First-principles data

Task: estimate the BLYP result for MnFe(110) (P4/mmm, No. 123) (film thickness 6.9 Å) (remark: doubtful).
Answer: E$_{vac}$ − E$_{F}$ 4.42 eV

Q: What does PBEsol give for YAl$_{2}$Si$_{2}$(11$\bar{2}$0) (P$\bar{3}$m1, No. 164) (film thickness 6.3 Å)?
A: The E$_{vac}$ − E$_{F}$ is 4.09 eV.

Task: estimate the HSE06 result for a two-dimensional crystal of C (R$\bar{3}$m, No. 166) (3-layer slab) (remark: doubtful).
Answer: E$_{vac}$ − E$_{F}$ 4.34 eV
Measurements on C (graphene, P63/mmc) find a work function of 4.31 eV (monolayer, film, 300 K, scanning Kelvin probe microscopy with gold-calibrated tip).

Q: What does PBEsol give for ε-Au$_{3}$In(100) (film thickness 9.4 Å)?
A: The E$_{vac}$ − E$_{F}$ is 4.84 eV.

Task: estimate the PBEsol result for the (110) surface of half-Heusler MgCuBi (F-43m) (4.5 Å film).
Answer: E$_{vac}$ − E$_{F}$ 3.68 eV

Q: What does PBE give for TiTa$_{2}$Nb$_{2}$N$_{5}$(100) (C2/m, No. 12) (film thickness 3.5 Å)?
A: The E$_{vac}$ − E$_{F}$ is 3.43 eV.

Q: What does LDA give for the (100) surface of Zr3Ga2 (P4/mbm) (3.6 Å film)?
A: The E$_{vac}$ − E$_{F}$ is 4.13 eV.

Q: What does PBEsol give for the (11-20) surface of VSnH (P-6m2) (4.9 Å film)?
A: The E$_{vac}$ − E$_{F}$ is 3.86 eV.

Q: What does PBE give for the (100) surface of Ru2Ir (Immm) (6.8 Å film)?
A: The E$_{vac}$ − E$_{F}$ is 4.43 eV.

Q: What does LDA give for a sheet of TaMoS4 (Pm) (2 layers)?
A: The E$_{vac}$ − E$_{F}$ is 6.23 eV.

Q: What does PBE+D3(BJ) give for CdSnS$_{2}$(110) (P4/mmm, No. 123) (film thickness 5.6 Å)?
A: The E$_{vac}$ − E$_{F}$ is 4.22 eV.

Q: What does LDA give for ScTaGe$_{4}$(110) (F222, No. 22) (film thickness 8.9 Å)?
A: The E$_{vac}$ − E$_{F}$ is 4.11 eV.

Task: estimate the LDA result for Ag$_{2}$PdSn(100) (Pmmn, No. 59) (film thickness 9.3 Å).
Answer: E$_{vac}$ − E$_{F}$ 4.95 eV

Task: estimate the r2SCAN+rVV10 result for a two-dimensional crystal of SbScSe$_{2}$Te (R3m, No. 160) (3-layer slab) (remark: doubtful).
Answer: E$_{vac}$ − E$_{F}$ 3.77 eV

Task: estimate the PBE result for LiMg$_{2}$Sn(010) (Cm, No. 8) (film thickness 8.3 Å).
Answer: E$_{vac}$ − E$_{F}$ 3.58 eV

Q: What does PBEsol+SOC give for PtAg(11$\bar{2}$0) (P$\bar{6}$m2, No. 187) (film thickness 8.4 Å)?
A: The E$_{vac}$ − E$_{F}$ is 4.61 eV.